Bi_Ni in PtNiLa2O6 [C2/m, no. 12] (1 out of 4) was studied in DD-RSH-CAM (remark: not the ground state), where its theoretical largest spacing between adjacent energy levels near the Fermi level equals 1.752 eV, its theoretical electronic gap between occupied and empty levels equals 0.515 eV, its net spin magnetization integrated over the cell equals 5 μ_B and its largest local magnetic moment (spin contribution) equals 1.824 μ_B.
A (100)-oriented surface of Co5Cr [C2/m, no. 12] (slab thickness = 11.0 Å) was studied in PBEsol (remark: doubtful), where its magnetic moment per atom equals 0.8 μB per atom.
Within r2SCAN+rVV10, a (0001)-oriented surface of trimanganese dinitride [R-3c, no. 167] (slab thickness = 9.1 Å) is found to have a magnetic moment per atom of 1.7 μB per atom.
Neutral Pt_i in PtZrSe4 [C2/m, no. 12] (calculated in a cell of 36 atoms) was studied in r2SCAN+D3(BJ), where its theoretical electronic gap between occupied and empty levels equals 0.045 eV.
Within LDA, neutral V_Al (site 1 of 2) in ordered CoGa0.25Al0.75 [Pmmm, no. 47] (calculated in a cell of 32 atoms) is found to have a DOS near EF (about ±0.4 eV) of 0.468 states/eV per atom.
Within HSE06, a (001)-oriented surface of CrW [P4/nmm, no. 129] (slab thickness = 18.0 Å) is found to have a theoretical band-gap energy of 0.0 eV.
A (010)-oriented surface of SnRh5 [C2/m, no. 12] (slab thickness = 5.8 Å) was studied in MVS, where its DOS near EF (about ±0.2 eV) equals 1.688 states/eV per atom.
Sn3Te [P4/mmm, no. 123] was studied in r2SCAN+SOC, where its DOS near EF (about ±0.2 eV) equals 0.424 states/eV per atom.
A (110)-oriented film of BiPdGd (thickness ≈ 12 Å, La substituted for the outermost Gd) was studied in r2SCAN, where its DOS near EF (about ±0.2 eV) equals 0.110 states/eV per atom, its spin polarization near the Fermi level equals 26.94 % and its largest local magnetic moment (spin contribution) equals 7.051 μ_B.
ordered PbSe0.5Te0.5 [I41/amd, no. 141] was studied in HISS, where its theoretical Eg (direct) equals 0.912 eV. As measured, PbSe0.5Te0.5 (alloy, Fm-3m) has a band gap of 0.3 eV (300 K, optical gap).
Hf2ZrTi3Sn3 [Amm2] was studied in r2SCAN+SOC, where its DOS near EF (about ±0.4 eV) equals 0.648 states/eV per atom and its energy relative to the composition-weighted average of ZrTiSn and HfTiSn in their P-62m forms equals 0.363 meV atom⁻¹.
A 2D slab of WZrPdSe6 was studied in HSE06, where its DOS near EF (about ±0.4 eV) equals 0.162 states/eV per atom.